Calculated properties

Crystal & Symmetry & Case & Theory & Remark & Result & measured \\
\hline
Si$_{7}$C & P$\bar{4}$3m, No. 215 & +0.8% (111) biaxial strain & Tersoff (force field) & - & E$_{strained}$ − E$_{unstrained}$ 1.679 meV/atom; mean biaxial stress (tension positive) 1.950 GPa & - \\
NiFe & R-3m & +0.5% biaxial strain in the (0001) plane & SevenNet-0 (machine-learned potential) & - & E$_{strained}$ − E$_{unstrained}$ 0.604 meV/atom; mean biaxial stress (tension positive) 1.680 GPa & - \\
rhombohedral barium titanate & - & +3% (0001) biaxial strain & MACE-MPA-0 (machine-learned potential) & - & E$_{strained}$ − E$_{unstrained}$ 19.25 meV/atom; mean biaxial stress (tension positive) 7.024 GPa & - \\
KNaI2 & R-3m & +1.5% biaxial strain in the (0001) plane & r2SCAN meta-GGA & - & average volume per atom 39.3 Å^3/atom & - \\
4H-zinc sulfide & - & - & DFT (PBE) & - & calculated direct gap E$_{g}$,dir 1.986 eV & band gap 3.85 eV (4H) \\
BAl2Sb2As & P3m1 & - & DFT (PBEsol) & - & average volume per atom 24.0 Å^3/atom & - \\
Si$_{2}$SbAsTe$_{5}$ & P3m1, No. 156 & P3m1 ordering, 10% unlike pairs & r2SCAN meta-GGA & - & electronic density of states near the Fermi level (within about 0.4 eV) 0.329 states/eV per atom & - \\
ZnMgGeO$_{4}$ & Imma, No. 74 & - & MACE-MPA-0 (machine-learned potential) & - & enthalpy of formation -2.03 eV/atom & - \\
Ba2HfPbO6 & P4/mmm & +1% biaxial strain in the (001) plane & DFT (PBE) & doubtful: the gap is so narrow that the bands may be inverted & orientationally averaged effective hole mass (harmonic average) 1.591 m_0 & - \\
niobium diselenide (NbSe$_{2}$) & - & two-dimensional (2D) nanosheet, biaxially strained in plane by -1.2% & GFN1-xTB (tight binding) & without LO-TO splitting & ω$_{max}$(Γ) 274 1/cm & - \\
NbTaLi$_{2}$S$_{6}$ & R3, No. 146 & - & DFT (PBEsol) & - & calculated density 4.216 g/cc; average nearest-neighbor distance ⟨d$_{NN}$⟩ 2.377 Å; a-axis length 6.143 Å; c-axis length 17.36 Å; ⟨d⟩ from the S site to its 4 NNs 2.499 Å & - \\
boron arsenate (BAsO$_{4}$) & P2$_{1}$, No. 4 & pressurized to 15 GPa & HSE06@PBE & - & calculated band gap 6.18 eV & - \\
ScLuCsCAs & Pmm2, No. 25 & - & PET-OMat-S (machine-learned potential) & - & average volume per atom 31.2 Å^3/atom & - \\
manganese selenide (MnSe) & F$\bar{4}$3m, No. 216 & spins antiparallel between neighbouring (111) planes & AM05 & doubtful: it includes the strain energy of another functional's geometry & energy referenced to the solution from a ferromagnetic initial guess -258.7 meV per Mn atom & - \\
SnGe3Si2N8 & Pm & - & r2SCAN meta-GGA & - & a-axis length 7.935 Å; unit cell dimension b 3.076 Å; c-axis length 8.065 Å; calculated density 4.878 g/cc; average nearest-neighbor distance ⟨d$_{NN}$⟩ 1.795 Å; β (conventional cell) 119.2 ° & - \\
Hg$_{5}$CdS$_{6}$ & Pm, No. 6 & (001) biaxial strain, ε$_{∥}$ = -2.25%, ε$_{⊥}$ = 0 & PET-OMat-S (machine-learned potential) & - & E$_{strained}$ − E$_{unstrained}$ 10.35 meV/atom; mean biaxial stress (tension positive) -2.892 GPa & - \\
YNi2Si2 & I4/mmm & +1.6% uniaxial strain along [100] & DFT (PBEsol) & - & electronic density of states near the Fermi level (within about 0.2 eV) 0.596 states/eV per atom; E$_{strained}$ − E$_{unstrained}$ 2.204 meV/atom; stress along the uniaxial loading direction (positive for tension) 3.226 GPa & - \\
NaAgAs & P63/mmc & - & WC & doubtful: it includes the strain energy of another functional's geometry & enthalpy of formation -0.14 eV/atom & - \\
ordered Sn$_{0.5}$Si$_{0.5}$O$_{2}$ & C222$_{1}$, No. 20 & - & PW91 & - & orientationally averaged effective hole mass (harmonic average) 3.729 m_0 & - \\
MoNbSe$_{2}$S$_{2}$ & P$\bar{6}$m2, No. 187 & - & rev-vdW-DF2 & doubtful: it includes the strain energy of another functional's geometry & enthalpy of formation -0.89 eV/atom & - \\
NiPt$_{3}$Si$_{4}$ & Pm, No. 6 & - & LAK & - & electronic density of states near the Fermi level (within about 0.2 eV) 0.262 states/eV per atom & - \\
Hg6ZnSeTe6 & R3m & -1% uniaxial strain along [0001] & Stillinger-Weber (force field) & - & E$_{strained}$ − E$_{unstrained}$ 0.524 meV/atom; stress along the uniaxial loading direction (positive for tension) -0.521 GPa & - \\
MnFeNaO$_{4}$ & Imma, No. 74 & [001] axis strained uniaxially by -0.75% & DFT (PBEsol) & - & electronic density of states near the Fermi level (within about 0.4 eV) 0.346 states/eV per atom; spin polarisation in the vicinity of the Fermi level -9.08 %; maximum spin magnetic moment on a single atom 3.835 μ_B & - \\
SnZr3S2Se6 & Pm & - & PBE+D3(BJ) & - & calculated density 5.325 g/cc; average nearest-neighbor distance ⟨d$_{NN}$⟩ 2.621 Å; a-axis length 6.520 Å; unit cell dimension b 3.716 Å; c-axis length 11.97 Å; β (conventional cell) 90.11 ° & - \\
CrV$_{3}$O$_{8}$ & C2/m, No. 12 & - & DFT (PBE) & - & a-axis length 9.131 Å; unit cell dimension b 5.713 Å; c-axis length 4.572 Å; calculated density 4.635 g/cc; average nearest-neighbor distance ⟨d$_{NN}$⟩ 1.908 Å; β (conventional cell) 90.33 ° & - \\
Bi$_{2}$Pd$_{3}$Te$_{2}$ & R$\bar{3}$m, No. 166 & - & SevenNet-l3i5 (machine-learned potential) & - & Voigt–Reuss–Hill shear modulus 23.12 GPa; Young's modulus E in the Hill approximation 62.84 GPa; C$_{11}$ 98.10 GPa; C$_{12}$ 59.93 GPa; C$_{13}$ 55.95 GPa; C$_{33}$ 135.8 GPa & - \\
ordered Ge$_{0.5}$Si$_{0.5}$O$_{2}$ & C2, No. 5 & -0.8% (001) biaxial strain & SevenNet-l3i5 (machine-learned potential) & - & E$_{strained}$ − E$_{unstrained}$ 0.440 meV/atom; mean biaxial stress (tension positive) -0.546 GPa & - \\
Nb$_{3}$HfO$_{8}$ & P$\bar{4}$2m, No. 111 & - & SevenNet-l3i5 (machine-learned potential) & - & C$_{11}$ 320.9 GPa; C$_{12}$ 159.3 GPa; C$_{13}$ 98.50 GPa; C$_{33}$ 207.3 GPa; C$_{44}$ -17.77 GPa & - \\
TaNbP2 & Imm2 & - & DFT (PBEsol) & - & Voigt–Reuss–Hill shear modulus 119.5 GPa; Young's modulus E in the Hill approximation 301.7 GPa; ν$_{H}$ 0.262; v$_{L}$ (polycrystal) 6.424 km/s; polycrystalline transverse sound velocity 3.646 km/s; Debye temperature from elastic wave velocities 484.0 K & - \\
InGaN2 & Pmn21 & - & GFN1-xTB (tight binding) & - & average volume per atom 14.9 Å^3/atom & - \\
ordered CoGe$_{1.75}$Si$_{0.25}$ & C2, No. 5 & [100] axis strained uniaxially by +0.75% & DFT (PBE) & - & distance from silicon to the furthest atom in its first coordination sphere 2.424 Å; avg. transverse strain ε$_{T}$ -0.187 % & - \\
WO3 & Pm-3m & -1% biaxial strain in the (001) plane & PET-OMAD-S (machine-learned potential) & - & average volume per atom 13.5 Å^3/atom & unstrained WO3 (P21/c): volume 13.22 Å³/atom (diffraction) \\